With r2SCAN+rVV10, we obtain for Ir₃NiSi₂ [P4̄m2, #115] a mean atomic volume of 14 Å3/atom. Calculations on PdNb₂S₄Se₂ [C2/m, #12] with rVV10 yield an electronic density of states near the Fermi level (within about 0.2 eV) of 0.175 states/eV per atom, a Hill shear modulus of 21.34 GPa, a Young's modulus (Voigt–Reuss–Hill average) of 54.99 GPa and a polycrystalline Poisson's ratio ν (Hill average) of 0.289. With GGA-PBEsol, we obtain for VRu₂Si [P4/mmm, #123] a K_0 of 280 GPa. Calculations on SrCuBi [I4₁md, #109] with r²SCAN yield an electronic density of states near the Fermi level (within about 0.2 eV) of 0.200 states/eV per atom. Calculations on Pd₃PtGe [Pm, #6] with r²SCAN yield a mean atomic volume of 16 Å3/atom. When unstrained GeO2 (rutile, P42/mnm) is measured, the band gap is 4.68 eV (10 K, optical absorption). Calculations on germanium oxide [P2₁/c, #14] (keeping the TiO₂ lattice) with GW (G0W0@PBE) yield a theoretical lowest direct bandgap of 2.338 eV. Calculations on Zr2Ir3Cd2 [R-3m] with vdW-DF-C09 yield a theoretical E_g of 0.0 eV. Experimentally, Pt7Cu (Fm-3m) has a volume of 14.77 Å³/atom (diffraction). Calculations on Pt₇Cu [Fm3̄m, #225] with r²SCAN yield a mean atomic volume of 15 Å3/atom. With DFT-LDA, we obtain for BaSrMgP₂ [Cm, #8] a mean atomic volume of 27 Å3/atom. With r2SCAN+SOC, we obtain for ordered Sn₀.₅Ge₀.₅ [P3̄m1, #164] (at 2 gigapascals) an electronic density of states near the Fermi level (within about 0.2 eV) of 0.188 states/eV per atom and an average v_F of 4.515 10⁵ m/s. Experimentally, AlAs (zincblende, F-43m) at ambient pressure has a smallest direct gap of 3.03 eV (300 K, excitonic gap, photoluminescence). With HSE03, we obtain for wurtzite AlAs [P63mc] (at 1 GPa) a theoretical lowest direct bandgap of 2.393 eV. Calculations on RbTlSe [R3m] with r2SCAN+D3(BJ)-ATM yield an electron effective mass m* of 0.44 m_e. Calculations on ZnSiN2 [R-3m] (at 8 GPa) with GGA-PBEsol yield a theoretical E_g of 2.4 eV. Calculations on Pt10SnGe [P-1] with MACE-MPA-0 (machine-learned potential) yield a Hill shear modulus of 36.16 GPa, a Young's modulus (Voigt–Reuss–Hill average) of 102.6 GPa, a polycrystalline Poisson's ratio ν (Hill average) of 0.419, an aggregate compressional wave velocity V_P of 3.742 km/s, a S-wave velocity of the polycrystalline material of 1.398 km/s and an elastic-constant Debye temperature T_D of 187.4 K. With MS2, we obtain for W [Pm-3n] an electronic density of states near the Fermi level (within about 0.2 eV) of 0.302 states/eV per atom. Calculations on RbCdIrCl6 [P312] with r²SCAN yield a ΔE_f of -1.3 eV/atom. With TM, we obtain for lithium hexafluorostannate [P3̄1m, #162] a mean atomic volume of 11 Å3/atom. With r2SCAN-L, we obtain for Cu₂ZnCdV₂O₈ [C2/m, #12] a hole effective mass (harmonic mean over directions) of 1.770 m_e. Calculations on CaYCuZn [F4̄3m, #216] with GGA-PBEsol yield a ΔE_f of -0.2 eV/atom. Calculations on NiAs-type CrTe [P63/mmc] with MS-PBEl (remark: doubtful) yield an average v_F of 4.119 10⁵ m/s. Calculations on KCdBiCl₆ [P312, #149] with PET-OMAD-S (machine-learned potential) (remark: without LO-TO splitting) yield a maximum zone-center phonon frequency (no LO-TO splitting) of 243 cm^-1. With r2SCAN+rVV10, we obtain for ZrVMo [P3m1] an electronic density of states near the Fermi level (within about 0.2 eV) of 1.031 states/eV per atom and an average v_F of 3.471 10⁵ m/s. With DFT-LDA, we obtain for Ga₃PSb₂ [P3m1, #156] a mean atomic volume of 25 Å3/atom. Calculations on HgIn₄P₄S [R3m, #160] with r²SCAN yield a theoretical lowest direct bandgap of 0.758 eV. With r²SCAN, we obtain for Cs₃OI [Pm3̄m, #221] an electron effective mass m* of 0.34 m_e. Calculations on Ba3Ag2Cd2As4 [P-3m1] (on the lattice of Ba3Au2Cd2As4) with MACE-MPA-0 (machine-learned potential) (remark: without LO-TO splitting) yield a maximum zone-center phonon frequency (no LO-TO splitting) of 160 cm^-1. With HSE, we obtain for Ni₂GeSb [P6̄m2, #187] a theoretical E_g of 0.0 eV. With GGA-PBEsol, we obtain for Cu2Ga2SeTe3 [C2] (-2.4% biaxial strain in the (001) plane) a mean atomic volume of 25 Å3/atom. With DFT-LDA, we obtain for IrIn₆ [P4/mmm, #123] (biaxial ε_∥ = -3%, (110) plane) an electronic density of states near the Fermi level (within about 0.2 eV) of 0.439 states/eV per atom. With PET-OMat-S (machine-learned potential), we obtain for Sc₂RuNi [Fm3̄m, #225] a lowest optical-branch frequency at the BZ center (negative for an imaginary mode) of 153.7 cm^-1. Calculations on molybdenum monocarbide [Cmcm, #63] with HSE12 (remark: without LO-TO splitting) yield a maximum zone-center phonon frequency (no LO-TO splitting) of 570 cm^-1. With GGA-PBEsol, we obtain for indium monoselenide [Pnnm, #58] (remark: doubtful: it relaxed to a cell whose proportions differ from the given one's by over 8%) a mean atomic volume of 26 Å3/atom.